Calculated properties

Compound, Symmetry, Functional, B0 [GPa], measured
w-boron nitride, -, PET-MAD-S 1.6 (machine-learned potential), 364, "bulk modulus 400 GPa (wurtzite, 300 K)"
rhombohedral tungsten(IV) sulfide, -, rev-vdW-DF2, 59, WS2 (P63/mmc): bulk modulus 61 GPa
Al₂AsSb, R3m, PET-OMat-S+D3(BJ) (machine-learned potential), 61, -
zinc-blende cadmium monosulfide, -, r²SCAN, 61, CdS (P63mc): bulk modulus 62 GPa